First-principles data

RaPt (Fm-3m, #225) by r²SCAN => volume 35.0 A^3/atom
antifluorite sodium oxide by r²SCAN+rVV10 => volume 13.7 A^3/atom [observed: volume = 14.25 Å³/atom (diffraction)]
Bi2OCl2F2 (P-1, #2) by r²SCAN+rVV10 => volume 19.5 A^3/atom
YCd (Cmcm, #63) by r²SCAN => volume 26.8 A^3/atom [observed: YCd (Pm-3m): volume = 25.72 Å³/atom (diffraction)]